DFT results

| compound | space group | system | theory | result | experiment |
|---|---|---|---|---|---|
| Li2NiW2O8 | P-1 | - | PBE | maximum spin magnetic moment on a single atom 1.636 μ_B | ordered moment 1.8 μB (for Ni, at 1.5 K, by neutron diffraction, on a powder) |
| B2 RuAl | Pm$\bar{3}$m, no. 221 | -0.5% biaxial strain parallel to (111) | PET-MAD-S 1.6 (machine-learned potential) | V/N 13.1 Å³ per atom | unstrained RuAl (Pm-3m): volume 13.39 Å³/atom (diffraction) |
| HfSSe | R3m, no. 160 | [1$\bar{1}$00] axis strained by +2.4%, remaining dimensions unchanged | PET-OMat-S+D3(BJ) (machine-learned potential) | energy difference ΔE with respect to the unstrained lattice 4.797 meV atom⁻¹; axial stress under uniaxial loading (tensile positive) 2.829 GPa | - |
| Ru$_{2}$IrNi | P2/m, no. 10 | pressurized to 10 GPa | LDA | V/N 12.4 Å³ per atom | - |